DFT (r2SCAN) run on Sc₄SnO (scandium tin oxide) (C2/c, #15), (310) surface plane finished: surface formation energy = 1.3 J/m²
r2SCAN, without spin-orbit coupling, averaged at 300 K, over all directions run on MgZn₂Te₃ (magnesium zinc telluride) (Cc, #9) finished: average hole effective mass = 0.64 m0
DFT (r2SCAN) run on (001)-oriented Nb₄Ta₄Ag₇KO₂₄ surface (I4mm, #107) (remark: may be polar) finished: surface formation energy = 0.9 J/m²
DFT (r2SCAN) run on YFeSi₂ (yttrium iron silicide) (P2₁/m, #11), (111) surface plane finished: surface formation energy = 1.3 J/m²
hybrid DFT (HSE06) run on WAs₂Te₂O₁₀ (C2/c, #15) finished: calculated bandgap = 3.5 eV
r2SCAN+rVV10 run on orthorhombic Sr2Ge (Pnma) finished: volumetric mass density = 4.14 g/cm^3, energy relative to competing phases = -62 meV per atom, cohesive energy of the solid = 3.31 eV per atom
hybrid DFT (HSE06) run on In₂ZnGeN₄ (I4̄2m, #121) finished: calculated smallest direct gap = 1.57 eV
DFT (r2SCAN) run on Pd₈Ga₂Te (palladium gallium telluride) (P4/mmm, #123), (113) surface plane finished: WF = 4.7 eV
DFT (r2SCAN) run on (311̄)-oriented ordered Hf₀.₅Ti₀.₅N surface (C2/m, #12) finished: surface formation energy = 1.6 J/m²
DFT (r2SCAN) run on Pb2CdTeO6 (P21/c) finished: V/N = 14 Å³/atom
DFT (r2SCAN) run on Zr₂Ti₂GaC₃ (zirconium titanium gallium carbide) (P6₃/mmc, #194), Ni interstitial defect finished: Ni binding energy (one added atom) = 0.24 eV, effective volume of one added nickel atom = 5.6 Å^3, net spin moment change of the simulation cell after inserting one nickel atom = 0.00 μB
DFT (r2SCAN) run on ZrTi₂S (zirconium titanium sulfide) (Cmcm, #63), (023) surface plane finished: WF = 4.0 eV
r2SCAN+D4 run on Si₂Te₃ (P3̄1m, #162) finished: shear elastic modulus = 14 GPa, Young's modulus of elasticity = 37 GPa
DFT (PBEsol) run on Ba₂ZnAs₂ (barium zinc arsenide) (Ibam, #72) finished: V/N = 30 Å³/atom; vs expt.: volume 30.14 Å³/atom (200 K, diffraction)
hybrid DFT (HSE06) run on InZn₂PN₄ (Pc, #7) finished: calculated bandgap = 3.0 eV
the study of doping limits (r2SCAN, against HSE06's band edges) run on NaZn₂GaTe₄ (sodium zinc gallium telluride) (I4̄2m, #121) finished: E_CBM − E_pin for n-type doping = 0.60 eV, p-type Fermi-level pinning energy above the valence-band maximum = 0.94 eV, lower of the n-type and p-type doping limits = 0.60 eV